Calculated properties

Compound & Symmetry & System & Theory & Remark & Result & expt. \\
\hline
PbSn4SeTe4 & Fmm2 & Bi substituting for Te (site 2 of 4), 1 in 12 & GGA-PBE & doubtful: the k-mesh, or the interpolation on it, may be too coarse & length of lattice vector a 6.290 Å; unit-cell edge length b 6.420 Å & - \\
O3-type CrNaS$_{2}$ & R$\bar{3}$m & - & r²SCAN & - & length of lattice vector a 3.578 Å; lattice parameter c 19.34 Å & a = 3.527, c = 19.351 Å (powder, synchrotron X-ray diffraction) \\
PbSnGe$_{2}$S$_{4}$ & Pm & - & rVV10 & - & length of lattice vector a 4.389 Å; unit-cell edge length b 3.938 Å; lattice parameter c 11.19 Å; crystal density 5.145 g/cm³; mean nearest-neighbor separation 2.530 Å; mean nearest-neighbour (NN) separation for sulfur 2.473 Å & - \\
TiZrS$_{3}$Se & P3m1 & substitutional As on the S site (AsS) (site 3 of 3), sublattice concentration 1/12 & PBE+D3(BJ) & - & length of lattice vector a 3.537 Å; lattice parameter c 11.35 Å; ⟨d$_{NN}$⟩ (dopant site, 3-fold coordination) 2.546 Å; atomic volume change ΔΩ/Ω$_{0}$ -0.542 % & - \\